At the r²SCAN+rVV10 level, Na2CoSiO4 (Pc) shows a volume of 12.4 A^3/atom.

At the r²SCAN level, RbAg₂SbS₄ (I4̄2m, No. 121) shows a volume of 26.1 A^3/atom. In experiments on RbAg2SbS4 (P3221), the volume is 26.49 Å³/atom (diffraction).

According to r²SCAN+rVV10, Rb₅Cd₂Tl₁₁ (Amm2, No. 38) has a volume of 35.2 A^3/atom.

At the GGA-PBE level, Pt₅P₂ (C2/c, No. 15) (NM calculation) shows a volume of 16.5 A^3/atom.